Calculated properties

With HSE06 hybrid DFT, we obtain for ordered Sn0.25Si0.75 [P3m1] (under biaxial strain of +1.6% in the (0001) plane, other dimensions fixed) a calculated band gap of 0.39 eV.

With rSCAN, we obtain for cubic perovskite CsCdBr3 [Pm-3m] a calculated band gap of 1.37 eV. In the lab, CsCdBr3 (P63/mmc) shows an optical gap of 4.1 eV (experimental value quoted from earlier work).